First-principles data

formula & symmetry & case & method & remark & result & experimental value \\
\hline
ScInN2 & I4_1/amd & - & PBEsol & - & lattice constant a 4.584 Å; lattice constant c 9.079 Å; density 6.538 g/cm³; mean distance to the nearest neighbour 2.231 Å & - \\
MgSn5O6 & P4mm & - & MACE-MPA-0+D3(BJ) (machine-learned potential) & - & lowest optical phonon at the zone centre (negative if imaginary) 28.22 cm⁻¹ & - \\
AlCl3 & C2/m & +0.5% uniaxial strain along [010] & PBE+D3(BJ) & - & lattice constant a 5.926 Å; lattice constant b 10.32 Å; lattice constant c 6.171 Å; density 2.467 g/cm³; mean distance to the nearest neighbour 2.329 Å; shortest distance from Cl to its first shell of neighbours 2.327 Å & AlCl3 (C2/m): a = 5.914, b = 10.234, c = 6.148 Å (diffraction structure refinement, on the paper's own axes); unstrained AlCl3 (D015, C2/m): density = 2.44 g/cm³ \\
VCo2Si & Fm-3m & - & PBEsol & - & density of states within about 0.2 eV of the Fermi level 1.017 states/eV per atom; mean Fermi velocity 1.911 10⁵ m/s; spin polarisation near the Fermi level 22.72 %; largest spin moment on one atom 0.967 μB & - \\
InSe & I4/mcm & - & r2SCAN & without LO-TO splitting & top optical phonon 234 cm⁻¹ & InSe (gamma (layered), R3m): highest zone-centre phonon = 227 cm⁻¹ (Raman) \\
La & Im-3m & - & rSCAN & - & density of states within about 0.2 eV of the Fermi level 2.608 states/eV per atom; mean Fermi velocity 3.133 10⁵ m/s & - \\
GaY2N3 & P3m1 & - & PET-OMAD-S (machine-learned potential) & - & bulk modulus 122 GPa & - \\
MnPtCoNi5 & Pmmm & - & PBEsol & - & lattice constant a 3.580 Å; lattice constant b 5.001 Å; lattice constant c 5.030 Å; density 11.11 g/cm³; mean distance to the nearest neighbour 2.481 Å & - \\
cubic perovskite CaSnO3 & Pm-3m & - & PBE & - & calculated smallest direct gap 2.329 eV & - \\
LuCoGa5 & P4/mmm & -3% uniaxial strain along [001], other dimensions held & PBE & - & density of states within about 0.2 eV of the Fermi level 0.301 states/eV per atom; energy relative to the unstrained cell 8.525 meV/atom; uniaxial stress, positive in tension -5.507 GPa & - \\
SnGe & P6_3mc & - & PET-MAD-S 1.6 (machine-learned potential) & - & volume 29.1 Å³ per atom & - \\
Ba2PbHfO6 & P4/mmm & - & MACE-MPA-0 (machine-learned potential) & - & volume 15.6 Å³ per atom & - \\
InTaO3 & R32 & - & r2SCAN & doubtful: it includes the strain energy of another functional's geometry & energy of formation -2.23 eV per atom & - \\
NaYAsBr & P4/mmm & -3% biaxial strain in the (001) plane, other dimensions held & optB88-vdW & doubtful & density of states within about 0.2 eV of the Fermi level 0.030 states/eV per atom & - \\
4H-Ag & P6_3/mmc & input structure in space group P63/mmc & PBE+D3(BJ) & doubtful & mean Fermi velocity 13.70 10⁵ m/s & - \\
GaBAsSb & R3m & - & LDA & - & hole mass (harmonic mean over directions) 0.154 m_e & - \\
Fe2Co2PtNi3 & Pmm2 & - & PBE & - & longest distance from Pt to its first shell of neighbours 2.615 Å & - \\
In4AsP3 & Cc & - & PBE0 & - & calculated band gap 1.68 eV & - \\
ScZrCo4 & F-43m & - & SevenNet-0 (machine-learned potential) & - & energy of formation -0.35 eV per atom & - \\
W4Mo & C2/m & +1.6% biaxial strain in the (100) plane & EAM (force field) & - & volume 16.2 Å³ per atom & - \\
Hf2VN3 & P-3m1 & +2.4% biaxial (11-20) strain at constant perpendicular cell length & LAK & - & calculated band gap 0.00 eV & - \\
BaSrOTe & P4/mmm & - & MS2 & - & calculated smallest direct gap 1.466 eV & - \\
OsRuAl4 & C2/m & - & PBEsol & - & lowest optical phonon at the zone centre (negative if imaginary) 131.8 cm⁻¹ & - \\
Ti2NbN3 & Immm & - & PBE & - & longest distance from N to its first shell of neighbours 2.203 Å & - \\